Computed values

[LDA] ordered Mo0.75W0.25Se2 (Pmm2, #25): atomic volume = 20 Å³/atom
[PET-OMAD-S (machine-learned potential)] rock-salt AlAs (Fm-3m), +1.5% biaxial strain in the (001) plane: atomic volume = 18 Å³/atom [lab value: unstrained AlAs (F-43m): volume = 22.67 Å³/atom (diffraction)]
[SevenNet-l3i5 (machine-learned potential)] CoRu (P3m1, #156): atomic volume = 13 Å³/atom
[PBE+U] Ba2La2Mn4O11 (Cmmm): atomic volume = 13 Å³/atom